We ran LDA on CCrTaW (P3m1) and found that its electronic DOS in a window of about ±0.4 eV centered on the Fermi energy is 0.804 states/eV per atom and its configurational energy relative to the ordered P-3m1 structure containing 0% unlike pairs is -8.794 meV/atom. We ran GGA-PBE on NaCl-type cadmium sulfide and found that its atomic volume is 20.8 Å³/atom. In the lab, CdS (F-43m) shows a volume of 24.81 Å³/atom (diffraction). When Mg3ZnO4 (Pm-3m) (+1.2% shear strain between [001] and [110]) is calculated with LDA, the theoretical bandgap is 2.08 eV. We ran GGA-PBEsol on O5TaV (I4mm) and found that its a is 5.078 Å, its cell length c is 9.137 Å, its D_calc is 4.396 g/cm³, its average nearest-neighbor distance is 1.795 Å, its minimum first-shell distance around Ta is 1.870 Å and its longest Ta bond length in the first coordination shell is 1.917 Å. When Si3Sn (P-4m2) (same cell size and shape as GeSi3) is calculated with LDA (remark: doubtful), the electronic DOS in a window of about ±0.2 eV centered on the Fermi energy is 0.035 states/eV per atom. We ran GGA-PBE on Cu5Ge2 (R-3m) and found that its a is 4.126 Å, its cell length c is 20.04 Å, its D_calc is 7.804 g/cm³, its average nearest-neighbor distance is 2.479 Å, its minimum first-shell distance around Ge is 2.451 Å and its longest Ge bond length in the first coordination shell is 2.920 Å. We ran GGA-PBEsol on Au2LaSi2 (I4/mmm) and found that its electronic DOS in a window of about ±0.2 eV centered on the Fermi energy is 0.280 states/eV per atom. We ran GGA-PBE on Pd2Pt3 (I4/mmm) (same cell size and shape as Pd2Ni3) and found that its electronic DOS in a window of about ±0.2 eV centered on the Fermi energy is 1.400 states/eV per atom. We ran GFN1-xTB (tight binding) on As2B4GaN3 (Cm) (remark: doubtful: it relaxed to a cell whose proportions differ from the given one's by over 8%; without LO-TO splitting) and found that its highest Γ-point phonon frequency is 1180 cm^-1. When Li2InSn (P63/mmc) (at 2 GPa) is calculated with GGA-PBEsol, the electronic DOS in a window of about ±0.2 eV centered on the Fermi energy is 0.513 states/eV per atom. We ran HSE on N8Sc3V3 (P-6) and found that its theoretical bandgap is 1.36 eV. We ran HSE06@PBE on Ge3Si3N8 (R-3m) (-1.2% uniaxial strain along [0001]) and found that its theoretical lowest direct bandgap is 4.120 eV. When MgS4Te2Zn5 (P3m1) ((0001) plane strained biaxially by +4.5%) is calculated with PET-OMAD-S (machine-learned potential), the elastic strain energy is 29.57 meV/atom and the mean in-plane stress σ_∥ (positive = tensile) is 4.345 GPa. When calcium fluoride (P4_2/mnm) is calculated with SCAN (remark: doubtful: it includes the strain energy of another functional's geometry), the ΔH_f is -4.14 eV atom⁻¹. Experiment gives CaF2 (Fm-3m) a formation enthalpy of -1215 kJ/mol (298.15 K). When Ca2O6SnTe (C2/m) is calculated with SevenNet-l3i5 (machine-learned potential), the G_VRH is 54.32 GPa, the Hill Young's modulus E_H is 143.6 GPa, the isotropic Poisson ratio (VRH) is 0.321, the longitudinal sound velocity v_l (polycrystalline) is 6.355 km s⁻¹, the polycrystalline transverse sound velocity is 3.260 km s⁻¹ and the Debye temperature derived from elastic moduli is 454.1 K. When zinc germanium nitride (R3m) is calculated with PBE+D3(BJ), the ΔH_f is -0.07 eV atom⁻¹. When L10 NiFe (P4/mmm) (started as Cmmm) is calculated with r²SCAN (remark: doubtful: it includes the strain energy of another functional's geometry), the ΔE (vs. P4mm phase) is -34.31 meV/atom. When N2Sr2Zn (I4/mmm) ((100) plane strained biaxially by -1%) is calculated with GGA-PBEsol (remark: without LO-TO splitting), the highest Γ-point phonon frequency is 677 cm^-1. We ran GGA-PBE on AlAsGaSb (P3m1) ((0001) plane strained biaxially by +0.8%) (remark: without LO-TO splitting) and found that its highest Γ-point phonon frequency is 304 cm^-1. We ran TPSS on AlAs4B3 (P-43m) and found that its theoretical bandgap is 0.89 eV. We ran rVV10 on Ga2InN4Y (I-4m2) (remark: doubtful: the gap is so narrow that the bands may be inverted) and found that its hole conductivity effective mass (directional harmonic mean) is 0.699 mₑ. We ran PET-MAD-S 1.6 (machine-learned potential) on C2SiTi (P3m1) and found that its bulk modulus B is 183 GPa. We ran GGA-PBEsol on C40 tungsten disilicide and found that its atomic volume is 13.4 Å³/atom. In the lab, WSi2 (I4/mmm) shows a volume of 13.48 Å³/atom (diffraction). When AsRu2Si (Fm-3m) is calculated with rev-vdW-DF2, the atomic volume is 13.7 Å³/atom. We ran GGA-PBEsol on Co2NiPt (P3m1) (-0.8% strain applied along the [1-100] axis) and found that its theoretical bandgap is 0.00 eV. We ran SevenNet-0 (machine-learned potential) on O3PbRb2 (Cmcm) and found that its atomic volume is 21.4 Å³/atom. When O3PbRb2 (Cmc21) is measured, the volume is 20.34 Å³/atom (diffraction). When GeS3Sr (R3m) is calculated with GGA-PBEsol (remark: doubtful: the gap is so narrow that the bands may be inverted), the CBM effective mass is 0.51 mₑ. We ran WC on L12 FePd3 and found that its atomic volume is 14.2 Å³/atom. We ran MACE-MPA-0 (machine-learned potential) on Ge3Ni4Pt3Si (P3m1) ((0001) plane strained biaxially by +0.8%) and found that its elastic strain energy is 0.549 meV/atom and its mean in-plane stress σ_∥ (positive = tensile) is 0.780 GPa. When HfNb3O8 (Cm) is calculated with GGA-PBEsol, the atomic volume is 13.3 Å³/atom. We ran r2SCAN+D3(BJ) on AlAs4BGa2 (P3m1) (-4.5% strain applied along the [1-100] axis) and found that its theoretical bandgap is 0.18 eV. When Hg5Mg3O8 (Pm) is calculated with MACE-MPA-0 (machine-learned potential), the bulk modulus B is 86 GPa.